We ran r2SCAN meta-GGA on AuCu3-type ThSn<sub>3</sub> (Pm-3m, no. 221) and found that its volume is 26.7 Å³/atom. In the lab, it shows a volume of 26.31 Å³/atom (diffraction).
We ran r2SCAN meta-GGA on zinc blende silicon phosphide and found that its volume is 18.3 Å³/atom. Experimentally, SiP (Cmc21) has a volume of 20.64 Å³/atom (293 K, diffraction).
When rhombohedral CsClF<sub>2</sub> (R-3m, no. 166) is calculated with HSE06 hybrid DFT, the volume is 31.1 Å³/atom.
When monoclinic ordered NaCd<sub>0.5</sub>Zn<sub>0.5</sub>P (P2<sub>1</sub>/m, no. 11) is calculated with HSE06 hybrid DFT, the volume is 19.4 Å³/atom.
We ran r2SCAN meta-GGA on orthorhombic TiIrGe (Pnma, no. 62) and found that its volume is 15.2 Å³/atom.
When hexagonal ScCuGe (P6<sub>3</sub>mc, no. 186) is calculated with r2SCAN meta-GGA, the volume is 16.3 Å³/atom.
When trigonal Li<sub>2</sub>TcCl<sub>6</sub> (P-31m, no. 162) is calculated with r²SCANh, the volume is 20.5 Å³/atom.
We ran r²SCAN+rVV10 on cubic NaCu<sub>3</sub>TiSe<sub>4</sub> (P-43m, no. 215) and found that its volume is 22.0 Å³/atom.
When BeGe2F6 (C2) is calculated with r²SCAN+rVV10, the volume is 14.3 Å³/atom.
We ran GGA-PBEsol on Li2Ga3 (P4/mbm) and found that its volume is 16.5 Å³/atom.
When orthorhombic SrNiSi<sub>2</sub> (Cmcm, no. 63) is calculated with r2SCAN meta-GGA, the volume is 18.2 Å³/atom.
When cubic BaPbSi<sub>2</sub>O<sub>6</sub> (Fm-3m, no. 225) is calculated with HSE06 hybrid DFT, the volume is 10.4 Å³/atom. Experimentally, BaPbSi2O6 (Cmcm) has a volume of 15.51 Å³/atom (296 K, diffraction).
We ran r2SCAN meta-GGA on ThPt2Si2 (P4/nmm) and found that its volume is 17.9 Å³/atom.
We ran r2SCAN meta-GGA on monoclinic ordered CoAs<sub>0.5</sub>P<sub>1.5</sub> (P2<sub>1</sub>, no. 4) and found that its volume is 13.5 Å³/atom.
We ran r²SCAN+D4 on ThZrSb2Te2 (Imm2) and found that its volume is 29.0 Å³/atom.
When gamma-GeSe (P63mc) is calculated with rev-vdW-DF2, the volume is 23.9 Å³/atom. In the lab, GeSe (Pnma) shows a volume of 22.91 Å³/atom (diffraction).
We ran GGA-PBEsol on cubic RaAu (Pm-3m, no. 221) and found that its volume is 32.4 Å³/atom.
When hexagonal Sr<sub>3</sub>Ag<sub>2</sub>Ge<sub>2</sub>Te (P6<sub>3</sub>/mmc, no. 194) is calculated with r2SCAN meta-GGA, the volume is 27.7 Å³/atom.
When monoclinic HgI<sub>4</sub> (C2/c, no. 15) (nonmagnetic calculation) is calculated with r²SCAN+rVV10, the volume is 41.9 Å³/atom.
We ran HSE06 hybrid DFT on tetragonal CaZnO<sub>2</sub> (P4/mmm, no. 123) and found that its volume is 12.4 Å³/atom.
We ran r²SCAN+D4 on hexagonal SbBr<sub>3</sub> (antimony tribromide) (P6<sub>3</sub>/mmc, no. 194) and found that its volume is 38.6 Å³/atom. As measured, SbBr3 (P212121) has a volume of 34.39 Å³/atom (diffraction).
When Sc2MoO6 (P321) is calculated with r²SCAN+U, the volume is 11.6 Å³/atom.
When orthorhombic Ba<sub>2</sub>PtP<sub>2</sub> (Cmc2<sub>1</sub>, no. 36) is calculated with GGA-PBE, the volume is 26.9 Å³/atom.
When triclinic (HF)<sub>3</sub>(NF<sub>3</sub>) (P1, no. 1) is calculated with r²SCAN+D3, the volume is 12.5 Å³/atom.